- tetragonal BaGeAs2 (space group #122): r²SCAN+rVV10 calculated band-gap energy 0.29 eV
- monoclinic Th3Si3Br2 (space group #12): r²SCAN+rVV10 magnetic moment 0.00 μB per atom
- rhombohedral AgCrS2 (space group #160): DFT-r2SCAN cell volume per atom 18.3 A^3/atom; vs observed: volume 18.11 Å³/atom (diffraction)
- rhombohedral KBO2 (space group #167): DFT-r2SCAN clamped-ion dielectric permittivity ε(∞) 2.32, lowest optic-mode frequency ω_opt,min 58 cm⁻¹, maximum zone-center phonon frequency with LO-TO splitting 1548 cm⁻¹, Pekar factor 1/ε∞ − 1/ε_0 0.245
- beta-SrCN2 (space group #166): r²SCAN+rVV10 magnetic moment 0.00 μB per atom
- monoclinic Cu2GeS3 (space group Cc): r²SCAN+rVV10 crystal density 4.54 g/cc, decomposition energy (negative if stable) 8 meV atom⁻¹, cohesive energy per atom 4.01 eV/atom; vs observed: density 4.36 g/cm³
- orthorhombic LiCuAl (space group #74): DFT-r2SCAN crystal density 3.64 g/cc, decomposition energy (negative if stable) 61 meV atom⁻¹, cohesive energy per atom 3.20 eV/atom, electronic density of states at the Fermi level N(EF) 0.29 per eV per atom
- monoclinic Rb2Ba2CeO5 (space group #5), temperature: 300: Boltzmann equation in PET-OMat, on a structure that the potential relaxed and DFT didn't ratio of coherences' conductivity κC to total lattice thermal conductivity at 300 K (Boltzmann equation, machine-learned force field) 25 %, fractional four-phonon scattering rate Γ4/Γ_tot of heat-carrying phonons at 300 K from the Boltzmann transport equation (BTE) using an ML interatomic potential 12 %, Λ at κ_cum/κL = 0.5 (MLP-based phonon BTE, 300 K) 10.2 nm
- tetragonal Na2ZnSn5 (space group #122): DFT-HSE06 calculated band-gap energy 0.26 eV
- trigonal YAl2C2 (space group #164): DFT-PBEsol electron-phonon resistivity at 300 K along the direction of highest conductivity 8.30 μΩ cm, ρ_max/ρ_min over crystal directions 17.41, resistivity due to phonon scattering at 77 K, calculated with Ziman's formula 1.05 μΩ cm, phonon-limited (1/ρ)(dρ/dT) at T = 300 K 0.441 % per K, Drude scattering time τ at 300 K 16.8 fs, PBEsol plasma energy 4.91 eV
- YBrF (space group P4/nmm): DFT-r2SCAN energy width ΔE of the transparent range above the lowest plasmon resonance 2.78 eV, hyperbolic bandwidth 0.00 eV, C* 19, L* 67, red–green coordinate a* 2, b* 19
- Rb2AtI6Br (space group P1): r²SCAN, of the electrons alone, at long wavelengths n_max − n_min 0.758, refractive index 2.122
- rhombohedral NaYS2 (space group #166): r²SCAN+rVV10 crystal density 3.27 g/cc, decomposition energy (negative if stable) -150 meV atom⁻¹, cohesive energy per atom 5.06 eV/atom
- orthorhombic BaIrIn2 (space group #63): r²SCAN+rVV10 crystal density 9.04 g/cc, decomposition energy (negative if stable) 4 meV atom⁻¹, cohesive energy per atom 4.27 eV/atom, electronic density of states at the Fermi level N(EF) 0.46 per eV per atom
- monoclinic Sb2SiO5 (space group #15): DFT-PBEsol magnetic moment 0.00 μB per atom
- double perovskite Cs2KScCl6: r²SCAN+rVV10 E_f -2.48 eV/atom
- Mg5ScAl7Si5N18 (space group P1): DFT-r2SCAN E_f -1.49 eV/atom
- orthorhombic ScCrO3 (space group #62): r²SCAN+U magnetic moment 0.00 μB per atom
- tetragonal Li6ZnO4 (space group #137): r²SCAN+rVV10 total (electronic + ionic) dielectric constant 8.2
- tetragonal PbHgF4 (space group #123): DFT-HSE06 calculated band-gap energy 3.25 eV
- monoclinic InSeBr (space group #12): DFT-HSE06 calculated direct band gap 2.37 eV
- MgBe2Cl6 (space group C2/m): r²SCAN+rVV10 crystal density 2.34 g/cc, decomposition energy (negative if stable) 60 meV atom⁻¹, cohesive energy per atom 3.76 eV/atom
- monoclinic Hg7Br4 (space group #12): r²SCAN+D4 effective mass of electrons 0.29 m_e
- cubic Ra2AgBi (space group #225): DFT-r2SCAN calculated direct band gap 0.72 eV